1. orthorhombic YScS3 (Pnma, #62): r2SCAN+rVV10 E_form -2.33 eV/atom
2. orthorhombic Hf2Ge3Te (Cmcm, #63): r2SCAN+rVV10 E_form -0.65 eV/atom
3. rhombohedral TaV (R-3m, #166): r2SCAN+rVV10 E_form -0.07 eV/atom
4. monoclinic CaHPO4 (C2, #5): r²SCAN E_form -2.57 eV/atom [experimental value: CaHPO4 (P-1): formation enthalpy = -2.6864 eV/atom (single crystal, 298 K)]
5. monoclinic Ba2Ni2Ga3Ge (Cm, #8): r²SCAN E_form -0.49 eV/atom
6. monoclinic MgAu9 (P2/m, #10): r²SCAN E_form -0.12 eV/atom
7. trigonal CuScSe2 (P3m1, #156): r²SCAN E_form -1.28 eV/atom
8. langbeinite-type Cs2Mg2Mo3O12: r2SCAN+rVV10 E_form -2.47 eV/atom
9. B2SeS (P2/m): rev-vdW-DF2 E_form -0.30 eV/atom
10. triclinic HgCd2Cl6 (P-1, #2): r2SCAN+D4 E_form -1.21 eV/atom
11. trigonal Sn(TeO3)2 (P-3, #147): r²SCAN E_form -1.23 eV/atom
12. orthorhombic Pt2Si (Pnma, #62): r²SCAN E_form -0.65 eV/atom [experimental value: Pt2Si (I4/mmm): formation enthalpy = -0.64 eV/atom (298.15 K, calorimetry)]